First-principles data

Measurements on unstrained SnSe (Pnma) find a band gap of 0.88 eV (polycrystal, 95% dense, UV-Vis-NIR reflectance). According to LDA, orthorhombic tin monoselenide (Pnma) (uniaxially strained by +1.6% along [100], zero transverse strain) has a theoretical band gap of 0.6 eV. At the LDA level, Mg₃RuSc₄ (P4/mmm) shows a theoretical band gap of 0.0 eV. According to HSE, AlInO₇Si₂ (C2) has a theoretical band gap of 5.5 eV. At the HSE level, CdGeIn₂O₆ (R-3) shows a theoretical band gap of 2.5 eV. At the EV93 level, Mg3Zn2Te5 (I-4m2) shows a theoretical band gap of 2.2 eV. According to r²SCAN, MoPt₃ (Pmmn) ((100) biaxial strain, ε = -1.6%) has a theoretical band gap of 0.0 eV. According to HSE03, Nb4Ta4SiGe3 (Amm2) has a theoretical band gap of 0.0 eV. At the HSE level, Mn₂Ni₉Sn (P-3m1) shows a theoretical band gap of 0.0 eV. At the DD-PBE0 level, BrCsF₂Sn (Cm) (uniaxially strained by +0.75% along [010]) shows a theoretical band gap of 5.1 eV. At the HSE level, Ga₃N₇Sc₄ (Immm) shows a theoretical band gap of 2.3 eV. As measured, CaSnO3 (orthorhombic perovskite, Pnma) has a band gap of 4.4 eV. At the HSE level, cubic calcium tin oxide shows a theoretical band gap of 3.6 eV. Experiment gives unstrained BaTiO3 (tetragonal, P4mm) a band gap of 3.2 eV. At the optB86b-vdW level, rhombohedral BTO (uniaxially strained by +2.25% along [11-20]) shows a theoretical band gap of 2.2 eV. At the GGA-PBEsol level, NbNi₅ (F-43m) shows a theoretical band gap of 0.0 eV. At the HSE level, Al₂As₃B (P3m1) (uniaxially strained by -1% along [0001]) shows a theoretical band gap of 1.2 eV. According to LDA, O1-nickel dioxide (P-3m1) (remark: doubtful: it relaxed to a cell whose proportions differ from the given one's by over 8%) has a theoretical band gap of 0.6 eV. At the HSE level, MnCoNiTl (F-43m) shows a theoretical band gap of 0.0 eV.